DFT results

CaLaFeCrO6 (Pc, #7) was studied in r2SCAN+U, where its bulk/shear modulus ratio equals 2.00, its longitudinal elastic wave velocity (vl) equals 7.44 km s⁻¹, its shear sound velocity equals 4.08 km s⁻¹, its mean sound velocity vm equals 4.54 km s⁻¹, its Debye temperature θD equals 601 K and its theoretical minimum κL equals 1.7 W/m·K.
Within r2SCAN+U, Ba3Mn2TaO9 (C2/m, #12) is found to have an electron occupation of the 5p subshell per barium atom of 5.9, an occupied Ba 5p band center relative to the valence band maximum of -10.61 eV, an electron occupation of the 3d subshell per manganese atom of 4.9, an occupied Mn 3d band center relative to the valence band maximum of -4.09 eV, an electron occupation of the 5d subshell per tantalum atom of 2.5 and an occupied Ta 5d band center relative to the valence band maximum of -4.17 eV.
Ag7Zn5 (C2/m, #12) was studied in r²SCAN, where its 4d-projected local density of states at the Fermi level per eV per silver atom equals 0.036 and its 3d-projected local density of states at the Fermi level per eV per zinc atom equals 0.005.
Cr3As (Pm-3n) was studied in r²SCAN, where its modulus of elasticity in shear equals 79.1 GPa, its modulus of elasticity equals 153 GPa, its Poisson coefficient equals -0.03, its ρ equals 7.31 g/cm3, its inverse volume compressibility equals 47.7 GPa and its universal anisotropic index equals 0.01.
Within r²SCAN, NaCl-type AmP is found to have an interband ε2 at 3 eV of 7.1 and an interband ε2 at 5 eV of 7.7.
K3Bi3SnS8 (R-3m) was studied in r2SCAN+rVV10, where its average QTAIM charge of K equals 0.81 e, its average QTAIM charge of Bi equals 1.38 e, its average QTAIM charge of Sn equals 1.70 e and its average QTAIM charge of S equals -1.04 e.
Within HSE06, monoclinic Eu2Mo3O12 is found to have a calculated electronic band gap of 3.13 eV.
InHfIrO6 (P42nm, #102) was studied in r²SCAN, where its electron effective mass m* equals 6.30 m_e.
Hf2TiNi2Pd2As4 (Pm, #6) was studied in r²SCAN, where its average volume of hafnium atoms by Bader partitioning equals 13.5 Å^3, its average volume of titanium atoms by Bader partitioning equals 10.5 Å^3, its average volume of nickel atoms by Bader partitioning equals 13.3 Å^3, its average volume of palladium atoms by Bader partitioning equals 17.5 Å^3 and its average volume of arsenic atoms by Bader partitioning equals 20.4 Å^3.
FeNi3Pd12 (P4/mmm) was studied in r²SCAN, where its electron occupation of the 3d subshell per iron atom equals 6.3, its occupied Fe 3d band center relative to the Fermi level equals -4.02 eV, its electron occupation of the 3d subshell per nickel atom equals 8.7, its occupied Ni 3d band center relative to the Fermi level equals -1.88 eV, its electron occupation of the 4d subshell per palladium atom equals 9.3 and its occupied Pd 4d band center relative to the Fermi level equals -2.92 eV.
LiGdW2O8 (P-1) was studied in r²SCAN, where its mean atomic volume equals 12.6 Å^3/atom.
La2Cu3Ga5 (Ibam, #72) was studied in r²SCAN, where its width of the photon-energy range with hyperbolic dispersion equals 0.00 eV and its average interband ε₂ between 800 and 2500 nm equals 29.
Ca2CuWO6 (P21/c, #14) was studied in r2SCAN+U, where its largest magnetic moment from the spin density integrated over an atomic sphere equals 0.73 Bohr magnetons and its energy of the lowest competing magnetic order relative to the lowest altermagnetic order equals -5.6 meV per magnetic atom.
Within r²SCAN, CaLaAl3O7 (P21, #4) is found to have a hole eff. mass (7° from a) of 3.6 m_e, a hole effective mass at 7° from the normal to the ab plane of 9.0 m_e and a hole eff. mass (b direction) of 15 m_e.
LaIrP (I41md, #109) was studied in r²SCAN, where its wavelength of the reflectance dip equals 690 nm and its reflectance at the dip minimum equals 44 %.
SrBiSb2 (P4/mmm, #123) was studied in r2SCAN+rVV10, where its density of states at the Fermi energy including spin-orbit interaction equals 0.49 per eV per atom.
Within r²SCAN, FePt (Pmma, #51) is found to have an E_form of -0.30 eV per atom. As measured, FePt (P4/mmm) has a formation enthalpy of -46 kJ/mol (high-temperature direct synthesis calorimetry).
Within r²SCAN, GdZnAl (P63/mmc, #194) is found to have an average interband ε₂ between 800 and 2500 nm of 19.
Within HSE06, LiN2HO6 (C2/c, #15) is found to have a calculated minimum direct energy gap of 5.20 eV and a calculated energy gap including spin-orbit interaction of 5.20 eV.
SrCaPd2Zn (Imm2, #44) was studied in r²SCAN, where its 4d-projected local density of states at the Fermi level per eV per strontium atom equals 0.53, its 3d-projected local density of states at the Fermi level per eV per calcium atom equals 0.33, its 4d-projected local density of states at the Fermi level per eV per palladium atom equals 0.11 and its 3d-projected local density of states at the Fermi level per eV per zinc atom equals 0.008.
NaAgPb2Br6 (R3, #146) was studied in r2SCAN+rVV10, where its E_above_hull equals 36 meV/atom, its cohesive energy (E_coh) equals 2.98 eV per atom, its ρ equals 5.35 g/cm3 and its ΔHf (incl. SOC) equals -0.986 eV per atom.
Fe3RhIr2 (Cmmm, #65) was studied in r²SCAN, where its density of states at the Fermi energy including spin-orbit interaction equals 0.29 per eV per atom and its atomization energy per atom with SOC equals 5.51 eV per atom.
LaPdAlSi2 (I-4m2, #119) was studied in r²SCAN, where its Pd quadrupolar coupling magnitude equals 41.7 MHz, its highest nuclear quadrupole resonance frequency of palladium equals 12.5 MHz, its electric field gradient Vzz at Al equals -1.50 ×10²¹ V/m², its EFG asymmetry parameter η at the Al site equals 0.00, its Al quadrupolar coupling magnitude equals 5.30 MHz and its highest nuclear quadrupole resonance frequency of aluminum equals 1.59 MHz.
Ba3Mn2PtO9 (R-3m, #166) was studied in r2SCAN+U, where its Mn–O nearest-neighbor distance equals 1.92 angstrom, its Pt–O nearest-neighbor distance equals 2.01 angstrom and its Ba–O nearest-neighbor distance equals 2.83 angstrom.